According to DFT-r2SCAN, hexagonal Al5Ca (P6/mmm, hexagonal) has a calculated band gap of 0.0 eV. According to DFT-HSE06, orthorhombic Ca2SiO4 (calcium orthosilicate) (Imma, orthorhombic) has a calculated band gap of 5.6 eV. According to an optimally tuned hybrid with spin-orbit coupling, rhombohedral TiBa4O6 (R-3c, rhombohedral) has a calculated band gap of 4.7 eV. At the r2SCAN+rVV10 level, Ho4MgS7 (C2/m) (remark: 4f levels left out) shows a calculated band gap of 1.1 eV. At the DFT-r2SCAN level, Sr3Rh2O7 (I4/mmm) shows a calculated band gap of 0.0 eV. According to DFT-HSE06, trigonal Cu2BaGeS4 (P3121, trigonal) has a calculated band gap of 2.4 eV. Measurements on it find a band gap of 2.47 eV (powder). According to DFT-HSE06, orthorhombic ordered MgTe0.75S0.25 (Pmm2, orthorhombic) has a calculated band gap of 2.6 eV. At the HSE06+D3 level, Sn3Se4 (R-3m) shows a calculated band gap of 0.0 eV. At the r2SCAN0 level, tetragonal CdCaO2 (P4/mmm, tetragonal) shows a calculated band gap of 3.0 eV. Measurements on Cd0.5Ca0.5O (alloy, Fm-3m) find an optical gap of 2.83 eV. According to DFT-r2SCAN, rhombohedral CoMn3Si4 (R3, rhombohedral) has a calculated band gap of 0.0 eV. At the DFT-r2SCAN level, orthorhombic TaYB4 (Pbam, orthorhombic) shows a calculated band gap of 0.0 eV. According to DFT-r2SCAN, T′-samarium copper oxide (remark: 4f levels left out) has a calculated band gap of 0.3 eV. When it is measured, the optical gap is 1.2 eV. At the r2SCAN+rVV10 level, B20 cobalt monosilicide (P213, cubic) shows a calculated band gap of 0.0 eV. According to DFT-HSE06, B2AsP (P-4m2) has a calculated band gap of 1.8 eV. At the DFT-HSE06 level, tetragonal AlGaAg2S4 (I-4, tetragonal) shows a calculated band gap of 2.7 eV. According to DFT-r2SCAN, hexagonal Rh5Y (P6/mmm, hexagonal) has a calculated band gap of 0.0 eV. Measurements on it find a band gap of 0 eV (a metal, no gap). According to r2SCAN+rVV10, orthorhombic Si2S3 (Pnma, orthorhombic) has a calculated band gap of 0.8 eV. At the DFT-HSE06 level, InGeSe3 (R-3) shows a calculated band gap of 1.4 eV. According to DD-RSH-CAM with spin-orbit coupling, rhombohedral Al2SrAs2O7 (R-3c, rhombohedral) has a calculated band gap of 7.4 eV. According to DFT-HSE06, tetragonal V2ZrCaO8 (I-4m2, tetragonal) has a calculated band gap of 4.0 eV. According to DFT-HSE06, BaFeTeO6 (C2) has a calculated band gap of 2.0 eV. At the DFT-HSE06 level, Ca3Ga3NbSi2O14 (P321) shows a calculated band gap of 5.4 eV. According to DFT-r2SCAN, Ti5Si2N3 (R-3m) has a calculated band gap of 0.0 eV. At the DFT-HSE06 level, Ge2Sb2Se5 (P-3m1) shows a calculated band gap of 0.4 eV. According to DFT-HSE06, orthorhombic IrCa2O5 (Pnma, orthorhombic) has a calculated band gap of 1.9 eV. According to DFT-r2SCAN, tetragonal Co2UGe2 (I4/mmm, tetragonal) has a calculated band gap of 0.0 eV. Experimentally, it has a band gap of 0 eV (LT, ThCr2Si2 type, a metal, no gap). According to DFT-HSE06, LaBi3Te6 (P21/m) has a calculated band gap of 1.1 eV. According to DFT-r2SCAN, hexagonal HfHoB4 (P6/mmm, hexagonal) (remark: 4f levels left out) has a calculated band gap of 0.0 eV. At the DFT-HSE06 level, monoclinic Nb3Ca2LiO10 (P21/c, monoclinic) shows a calculated band gap of 3.8 eV. At the DFT-HSE06 level, orthorhombic Y2CaO4 (Cmce, orthorhombic) shows a calculated band gap of 4.5 eV. According to G0W0 with spin-orbit coupling, monoclinic SnLi2GeS4 (Cm, monoclinic) has a calculated band gap of 3.2 eV. According to DFT-HSE06, rhombohedral SnY2Se (R-3m, rhombohedral) has a calculated band gap of 0.0 eV.